F6HgPt (No. 148), +1.6% [0001] uniaxial strain; GLLB-SC; calculated band gap 3.25 eV
CaO6Pb2Ti (No. 216); HSE06; calculated band gap 3.55 eV
AuBi2CuTe6 (No. 8), +2.4% [001] uniaxial strain; HSE06; calculated band gap 0.45 eV
Pb4SrTe5 (R-3m); HSE06; calculated band gap 1.47 eV
Pb6S2SeTe3 (No. 12), +0.75% (001) biaxial strain; PBEsol; calculated band gap 0.43 eV
BaSiO3 (P212121), +2.4% biaxial strain in the (001) plane; HSE06; calculated band gap 6.26 eV
InGa6P3Sb4 (R3m); N12; calculated band gap 0.00 eV
C10H9N3 (No. 2); optB88-vdW; calculated band gap 2.63 eV
ordered Cd0.25Zn0.75Se (No. 115); HSEsol; calculated band gap 2.00 eV; vs experiment: Cd0.25Zn0.75Se (alloy, F-43m): band gap 2.46 eV (film, 15 K, photoluminescence)
MnFePb2 (P4/mmm); WC; calculated band gap 0.00 eV
carbon ditelluride (No. 60), external pressure of 0.5 GPa; GLLB-SC; calculated band gap 1.17 eV
GeMnNi (No. 194), FM configuration; MVS; calculated band gap 0.00 eV
CdSe4Te2Zn5 (No. 157); r²SCAN; calculated band gap 1.45 eV
cadmium metastannate (No. 167), +1% (0001) biaxial strain; DD-r2SCANH; calculated band gap 2.91 eV; vs experiment: unstrained CdSnO3 (perovskite): band gap 3.0 eV
MgAg2SiSe4 (I-42m); HSE06; calculated band gap 1.81 eV
Y4Al5Zn (Amm2), +1% uniaxial strain along [100]; HSEsol; calculated band gap 0.00 eV
arsenic pentachloride (No. 12); evGW0@r2SCAN; calculated band gap 3.43 eV
ZrTi3Se6Te2 (P3m1); LDA; calculated band gap 0.00 eV
Cs2HfF4Br2 (C2/m); HSE06; calculated band gap 5.98 eV
Au4Cu4Ru (No. 139), lattice fixed to that of RuCu4Ni4; HSE06; calculated band gap 0.00 eV
C6H7N3OS (No. 14), external pressure of 3 GPa; LDA; calculated band gap 2.16 eV
Mn6N2SnZn (No. 123), +3% [100] uniaxial strain; HSE06; calculated band gap 0.00 eV
CSbV2 (No. 194), +3% (0001) biaxial strain; LDA; calculated band gap 0.00 eV
AlNi5Se2 (No. 139); TASK; calculated band gap 0.00 eV